Zr4Hf3N7 in C2/m / PET-MAD-S 1.6 (machine-learned potential) (remark: without LO-TO splitting) / maximum zone-center phonon frequency (no LO-TO splitting): 504 cm^-1
ordered In0.5Sc0.5N in P3m1, no. 156 / r2SCAN+rVV10 / mean atomic volume: 15 A^3/atom
cesium lead chloride (CsPbCl3) in Pm-3m, no. 221, using the CsHgCl3 cell parameters / SCAN / K_0: 59 GPa [measured: unstrained CsPbCl3 (cubic perovskite, Pm-3m): bulk modulus = 20.5 GPa (single crystal, 323 K, adiabatic, Hill average from single-crystal elastic constants, ultrasonic pulse)]
HfTiB4 in P6/mmm, +2.4% uniaxial strain along [0001] / MACE-MPA-0 (machine-learned potential) / frequency of the lowest Γ-point optical mode (negative values denote imaginary frequencies): 188.1 cm^-1
BaCdSb2 in I4/mmm, no. 139, (001) plane strained biaxially by -1.5% / RPBE / strain energy: 3.511 meV per atom / ⟨σ_∥⟩ (tension positive): -1.217 GPa
SiWO5 in Amm2, no. 38 / PBEsol / electronic density of states near the Fermi level (within about 0.2 eV): 0.146 states/eV per atom
ZrTiSeS3O2, sheet / LDA / directionally averaged hole effective mass (harmonic mean): 0.277 m0
H2TaNbO6 in R-3, no. 148 / WC / enthalpy of formation: -2.1 eV atom⁻¹
AlBN2 in C2/m, no. 12 / LDA / mean atomic volume: 10 A^3/atom
Ru4GeSi3 in R3 / PBEsol / mean atomic volume: 13 A^3/atom
Ti3MoAl8 in Amm2, no. 38, uniaxially strained by +1.5% along [100] / r2SCAN / mean atomic volume: 16 A^3/atom
palladium disulfide (PdS2) in Pbca, no. 61 / PBE (remark: doubtful: it includes the strain energy of another functional's geometry) / enthalpy of formation: -0.2 eV atom⁻¹ [measured: formation enthalpy = -81.2 kJ/mol (298 K)]
Cd3SSe2 in Cm, no. 8, uniaxially strained by -1% along [001] / vdW-DF-C09 / calculated bandgap: 0.7 eV
Al2GeSiO7 in Cm, no. 8, (001) plane strained biaxially by +0.5% / PBE (remark: doubtful) / directionally averaged hole effective mass (harmonic mean): 2.032 m0
MgGaScO4 in Imma, no. 74 / MACE-MPA-0+D3(BJ) (machine-learned potential) / arithmetic mean of the Voigt and Reuss shear moduli: 72.34 GPa / Hill-averaged Young's modulus: 189.2 GPa
ordered Sn0.25Si0.75 in R3m, no. 160, (0001) plane strained biaxially by -0.75% / GFN1-xTB (tight binding) / strain energy: 1.198 meV per atom / ⟨σ_∥⟩ (tension positive): -1.022 GPa
Cu3TaAs2I2 in Cmm2, no. 35, +1.5% biaxial strain in (010), no Poisson relaxation / HSE06 / calculated direct gap E_g,dir: 1.616 eV
WC-type vanadium nitride / PET-OMAD-S (machine-learned potential) / K_0: 310 GPa [measured: VN (Fm-3m): bulk modulus = 267.7 GPa (film, from elastic constants measured by line-focus acoustic microscopy)]
InVTe4 in P2/m, +1.5% biaxial strain in the (001) plane / PBE+D3(BJ) / a: 6.117 Å / unit-cell parameter b: 3.712 Å / unit-cell edge length c: 7.343 Å / ρ: 6.774 g/cm^3 / mean nearest-neighbor separation: 2.726 Å / shortest Te–X distance (X in the first shell): 2.658 Å
WP in P-6m2 / PBEsol (remark: without LO-TO splitting) / maximum zone-center phonon frequency (no LO-TO splitting): 406 cm^-1
Rb4PdPtC4 in C2/m, no. 12, shear strain of +3% between the [010] and [100] directions / PBE (remark: doubtful) / conduction-band effective mass: 0.35 m0
HfNbTi2O8 in C2/m / PBEsol / enthalpy of formation: -3.1 eV atom⁻¹
Pt2GeSi in Pmn21, +0.75% biaxial strain in the (010) plane / PBE / mean atomic volume: 16 A^3/atom
YGa2AlN4 in Pm, no. 6, (001) plane strained biaxially by -0.8% / HSE06@PBE / calculated bandgap: 2.5 eV